Calculated properties

InAl3P3Sb in Pmm2 by rev-vdW-DF2 => calculated band gap 0.9 eV
Li2CaAg2Sb2 in R-3m by PET-OMAD-S (machine-learned potential) => shear modulus (Hill average) 24.25 GPa, Young's modulus (Hill average) 62.01 GPa, elastic constant C11 107.3 GPa, elastic constant C12 37.56 GPa, elastic constant C13 17.02 GPa, elastic constant C33 75.13 GPa
CrRh2Se4 in C2/m, up-up-down magnetic order by TM => largest spin moment on one atom 2.827 μB
Be2HgZnTeSe3 in Cm, under biaxial strain of +0.8% in the (001) plane by PET-MAD-S 1.6 (machine-learned potential) => volume 23 Å³ per atom
LaIrGa5 in P4/mmm by DFT (r2SCAN) => density 8.286 g/cm³, mean distance to the nearest neighbour 2.722 Å, lattice constant a 4.407 Å, lattice constant c 7.013 Å, mean distance from the Ir site to its 8 nearest neighbours 2.570 Å
NaBa2O6At in Fm-3m by PET-MAD-S 1.6 (machine-learned potential) (remark: without LO-TO splitting) => top optical phonon 674 cm⁻¹
CO2 in P4_2/mnm by rVV10 (remark: without LO-TO splitting) => top optical phonon 2304 cm⁻¹ [experiment: CO2 (alpha-CO2 (cubic), Pa-3): highest zone-centre phonon 2344 cm⁻¹ (film, 65 K, infrared transmission spectroscopy)]
CaMn2O3 in Cmmm by DFT (LDA) => net moment 1.2 μB per atom
Pb3MgS4 in P4/mmm, under biaxial strain of +1% in the (001) plane by DFT (r2SCAN) => volume 25 Å³ per atom
In2Al4P3Bi3 in P3m1 by PET-OMAD-S (machine-learned potential) => lowest optical phonon at the zone centre (negative if imaginary) 17.89 cm⁻¹
WVSTe3 in P3m1, spin-unpolarized by rev-vdW-DF2 => density of states within about 0.4 eV of the Fermi level 0.539 states/eV per atom, energy relative to the ferromagnetic start 40.60 meV per V atom
IrSe2 in R-3m by r2SCAN+D3(BJ) => calculated band gap 0.0 eV [experiment: IrSe2 (Pnma): optical gap 1.0 eV (300 K, direct, approximate)]